DFT results

compound	symmetry	case	functional	remark	result	measured
Ba2ISb	P4/mmm	biaxially strained by +1.6% in the (001) plane	LDA+SOC	-	⟨v_F⟩ 2.407 10⁵ m/s	-
C	Fmmm	under +3% shear between [010] and [001]	rVV10	-	mean NN distance 1.426 angstrom; min. C–1NN distance 1.426 angstrom; maximum first-shell C–neighbour separation r_max 1.426 angstrom	-
O9Pb3Ti2Zr	Pm	biaxially strained by +1.2% in the (001) plane	PBEsol	-	maximum first-shell O–neighbour separation r_max 2.223 angstrom; ε_⊥ (normal to the (001) plane) -0.944 %	-
ScY2AlO6	R3	-	HSE03	-	computed band-gap energy 5.9 eV	-
zinc blende MgTe	-	-	SevenNet-0 (machine-learned potential)	-	volume per atom 35 Å³/atom	MgTe (P63mc): volume = 32.42 Å³/atom (diffraction)
In2GaP3	Imm2	-	LDA	-	volume per atom 23 Å³/atom	-
zinc blende HgSe	-	biaxially strained by +1.2% in the (111) plane	PBEsol	without LO-TO splitting	maximum zone-center phonon frequency (no LO-TO splitting) 123 cm^-1	unstrained HgSe (F-43m): highest zone-centre phonon = 133 cm⁻¹ (90 K, Raman scattering)
h-BN	P63/mmc	+2.4% biaxial strain in the (0001) plane	LDA (VWN)	doubtful	m_h* (harmonic average over directions) 0.967 m₀	-
In4Se3S	P3m1	+2% biaxial strain in the (0001) plane	HSE06	-	computed E_g^dir 0.786 eV	-
In2Ga3P5	R3m	-0.75% biaxial strain in the (0001) plane	PBEsol	-	lattice parameter a 3.939 angstrom; c 49.02 angstrom; D_calc 4.490 g/cm^3; mean NN distance 2.384 angstrom; min. In–1NN distance 2.478 angstrom; maximum first-shell In–neighbour separation r_max 2.539 angstrom	-
Si4TiV	Amm2	-	MS2	-	density of states N(E) averaged over approximately E_F ± 0.2 eV 0.441 states/eV per atom	-
Ba3HfSn2O9	P4/mmm	-	MACE-MPA-0 (machine-learned potential)	-	isotropic shear modulus μ (Hill approximation) 86.95 GPa; E_Hill 216.4 GPa; elastic constant C11 262.3 GPa; elastic constant C12 79.09 GPa; elastic constant C13 80.81 GPa; elastic constant C33 264.4 GPa	-